{"compound": "InPS4", "space_group": "I-4", "method": "DFT (r2SCAN)", "isotropic shear modulus μ (Hill approximation) [GPa]": 13.17, "E_Hill [GPa]": 32.96, "c11 [GPa]": 38.11, "c12 [GPa]": 5.16, "c13 [GPa]": 20.65, "experimental value": "C11 = 43.68 GPa (Brillouin scattering), C12 = 9.02 GPa (Brillouin scattering), C13 = 26.6 GPa (Brillouin scattering)"}
{"compound": "Zr4CoCu", "space_group": "I422", "method": "MACE-MPA-0 (machine-learned potential)", "isotropic shear modulus μ (Hill approximation) [GPa]": 22.30, "E_Hill [GPa]": 62.75, "c11 [GPa]": 142.5, "c12 [GPa]": 116.7, "c13 [GPa]": 86.03, "c33 [GPa]": 151.8}
{"compound": "SrAg2As2", "space_group": "P4/nmm", "method": "PET-OMat-S (machine-learned potential)", "isotropic shear modulus μ (Hill approximation) [GPa]": 17.57, "E_Hill [GPa]": 48.12, "c11 [GPa]": 82.36, "c12 [GPa]": 52.64, "c13 [GPa]": 48.42, "c33 [GPa]": 90.29}
{"compound": "Rb2PtCl4", "space_group": "P4/mmm", "method": "DFT-PBE", "isotropic shear modulus μ (Hill approximation) [GPa]": 6.44, "E_Hill [GPa]": 16.12, "c11 [GPa]": 21.37, "c12 [GPa]": 4.03, "c13 [GPa]": 6.56}